When MgS2 in Pa-3, #205 is calculated with HSE06@PBE, the calculated minimum direct energy gap is 3.732 eV.
When Hg2Cd3Se5 in R3m is calculated with DFT-r2SCAN, the calculated minimum direct energy gap is 0.170 eV.
We ran DFT-HSE06 on PbZrN2 in R-3m, #166 and found that its calculated minimum direct energy gap is 1.762 eV.
When an ultrathin sheet of anhydrous magnesium chloride (ε_biax = +0.5% in plane) is calculated with evGW0@r²SCAN (remark: doubtful), the calculated minimum direct energy gap is 10.29 eV.
We ran DD-r²SCANH on Sr2In3GaO8 in R-3m and found that its calculated minimum direct energy gap is 4.408 eV.
When BaHSeI in P63mc (on the lattice of BaHSI) is calculated with DFT-r2SCAN, the calculated minimum direct energy gap is 3.754 eV.
When KCuH3 in I4/mmm, #139 (in the KAuH3 lattice) is calculated with HSEsol, the calculated minimum direct energy gap is 2.300 eV.
We ran HSE06+D3(BJ) on C2H6Br5SeTa in Cmc21, #36 (1 GPa) and found that its calculated minimum direct energy gap is 2.824 eV.
When CdGeCl4 in C2/m is calculated with rev-vdW-DF2, the calculated minimum direct energy gap is 3.178 eV.
Measurements on unstrained HfO2 (monoclinic, P21/c) find a smallest direct gap of 5.61 eV (powder, 300 K, diffuse reflectance). We ran GW (G0W0 from r²SCAN) on hafnium(IV) oxide in Pbcn, #60 (under uniaxial strain of -0.75% in the [001] direction) and found that its calculated minimum direct energy gap is 6.841 eV.
Measurements on unstrained CsYHgSe3 (orthorhombic, Cmcm) find an optical gap of 2.54 eV (single crystal, (001) face). When CsYHgSe3 in Cmcm, #63 (under uniaxial strain of +0.75% in the [010] direction) is calculated with DFT-HSE06, the calculated minimum direct energy gap is 2.357 eV, the E_strain is 0.132 meV/atom and the σ_uniaxial (tensile > 0) is 0.204 GPa.
When C6H14N4O4Te2 in P-1, #2 (0.5 GPa) is calculated with rVV10, the calculated minimum direct energy gap is 1.485 eV.